DFT (LDA) gives Fe$_2$CoNi in P4/mmm a lattice constant a of 2.414 Å, a lattice constant c of 6.888 Å, a density of 9.489 g/cm³, a mean distance to the nearest neighbour of 2.404 Å and a shortest distance between two atoms of 2.400 Å.
HSE06@PBE predicts that N$_{O}$ (site 7 of 8) in SnSiO$_4$ in P2$_1$ (site fraction 1/16) has a computed gap between filled and empty levels of 2.870 eV, a net spin moment of the cell of 1 μB and a largest spin moment on one atom of 0.288 μB.
SevenNet-l3i5 (machine-learned potential) predicts that IrCuAl3 in P3m1 has a shear modulus (Hill average) of 46.33 GPa, a Young's modulus (Hill average) of 125.5 GPa, an elastic constant C11 of 199.8 GPa, an elastic constant C12 of 110.1 GPa, an elastic constant C13 of 99.56 GPa and an elastic constant C33 of 283.2 GPa.
DFT-PBEsol gives a (0001) film of SiO2 (about 7 Å thick, with S for the outermost O) a computed band gap of 2.9 eV.
PET-OMat-S (machine-learned potential) gives In2GaAlSb3As in Pmm2 a shear modulus (Hill average) of 23.64 GPa, a Young's modulus (Hill average) of 60.08 GPa, a highest zone-centre vibration of the computed cell of 292.9 cm⁻¹, an energy of mixing from In2GaAlSb4 and In2GaAlAs4 in the Pmm2 structure of 20.64 meV/atom, a Poisson's ratio (Hill average) of 0.271 and a Vickers hardness (empirical estimate) of 3.570 GPa.
DFT-PBEsol predicts that Pd4Ga19Pb in P4/m has a lattice constant a of 6.445 Å and a lattice constant c of 10.16 Å.
DFT-PBE predicts that a (110)-oriented surface of HfNiSi in F$\bar{4}$3m (6.1 Å thick layer) (remark: doubtful: it includes the strain energy of another functional's geometry) has a surface energy of 2.3 J/m2.
HSE06@PBE predicts that the (110) surface of zinc-blende GaP in F-43m (21.1 Å film) has an electron affinity of 4.0 eV. Measurements on it find an electron affinity of 3.45 eV (single crystal, (110) face, cleaved surface, approximate preliminary value, photoemission).
DFT-PBE predicts that B$_{C}$ (next to 2 Hf and 4 Ti) in Hf$_4$Ti$_2$C$_3$N$_3$ in C2/m (11.1% B substitution) has a density of states within about 0.4 eV of the Fermi level of 0.252 states/eV per atom.
WC gives PbSn$_2$SSe$_2$ in P$\bar{3}$m1 a computed gap between filled and empty levels of 0.110 eV.
PBE+D3 gives Bi$_{Se}$ in tetradymite-type Sb$_2$SeTe$_2$ (1 in every 7, with -0.8% equibiaxial strain parallel to (0001) in the ordered crystal's frame) a computed gap between filled and empty levels of 0.000 eV.
DFT-PBEsol predicts that Ge5C3 in P-43m has a formation energy of 0.6 eV/atom.
rev-vdW-DF2 predicts that ZnSnS$_2$ in R3m has a volume of 25 Å³/atom.
PET-OMAD-S (machine-learned potential) predicts that a (11$\bar{2}$0)-oriented surface of Be$_3$HgS$_2$Se$_2$ in R3m (9.1 Å thick layer) has a surface energy of 0.2 J/m2.
SCAN predicts that HgB$_2$CSi in Pmn2$_1$ (remark: doubtful: it includes the strain energy of another functional's geometry) has a formation energy of 0.4 eV/atom.
RPBE gives a (010) film of Cu2Al3 (about 9 Å thick ({331} on the underlying cubic axes)) a work function of 4.1 eV.
HSE06@PBE predicts that a sheet of MoSSe in P63mc (3 layers) (remark: doubtful) has an electron affinity of 3.2 eV.
PBE+D3(BJ) predicts that a sheet of SbAsI$_6$ in R3 (2-layer slab) has an electron affinity of 4.0 eV.
DFT (LDA) gives a (111) film of Fe$_3$Ga (t ≈ 8 Å, outermost Fe atoms replaced with Pt) a density of states within about 0.2 eV of the Fermi level of 0.778 states/eV per atom, a spin polarisation near the Fermi level of -41.26 % and a largest spin moment on one atom of 2.566 μB.
HSE06@PBE predicts that a (010)-oriented surface of SiGe in Imm2 (7.9 Å thick hydrogen-passivated film) has a computed smallest direct gap of 1.802 eV.
DFT-PBEsol predicts that a (100)-oriented surface of Ti$_2$Ni$_2$In in P4$_2$/mnm (10.3 Å thick layer) has a density of states within about 0.2 eV of the Fermi level of 1.014 states/eV per atom.
DFT-r2SCAN predicts that the (11-20) surface of Si2CGe in R3m (8.4 Å film) has a work function of 4.6 eV.
PET-OMat-S (machine-learned potential) predicts that B$_8$As$_4$BiSb$_3$ in I$\bar{4}$m2 has a bulk modulus of 105 GPa.
PBE+D3(BJ) gives a sheet of HfTe$_2$ (hafnium ditelluride) in P6$_3$mc (1L) a formation energy of -0.7 eV/atom.
DFT-HSE06 predicts that a (110)-oriented surface of zinc blende aluminum phosphide in F$\bar{4}$3m (17.4 Å thick layer) has a computed band gap of 1.9 eV. Measurements on bulk AlP (F-43m) find a band gap of 2.45 eV (300 K).
DFT-r2SCAN gives a (10$\bar{1}$0)-oriented surface of TiCrAlC in P$\bar{3}$m1 (10.3 Å thick layer) (remark: doubtful) a work function of 3.7 eV.
DFT-PBE gives W on the vanadium site in GaVC2 in No. 160 (1 out of 7) a substitution energy of 0.2 eV.
DFT-PBEsol gives BaAu$_2$ in P6/mmm a volume of 28 Å³/atom. In experiments on it, the volume is 27.44 Å³/atom (diffraction).
DFT (LDA) predicts that a (010)-oriented surface of cementite-type Pd$_3$P (7.4 Å thick layer) (remark: doubtful: it includes the strain energy of another functional's geometry) has a surface energy of 1.8 J/m2.
DFT-PBE predicts that neutral V$_{C}$ in monoclinic strontium carbide (supercell size: 24 atoms, chemical potential limit: Sr-rich) has a formation energy of 3.1 eV.
rev-vdW-DF2 gives half-Heusler LiCdAs a bulk modulus of 46 GPa.
PBEsol+D3 gives neutral Si$_{P}$ (site 3 of 3) in a sheet of SiP (silicon phosphide) (36 atoms per supercell) a net spin moment of the cell of 1 μB and a largest spin moment on one atom of 0.192 μB.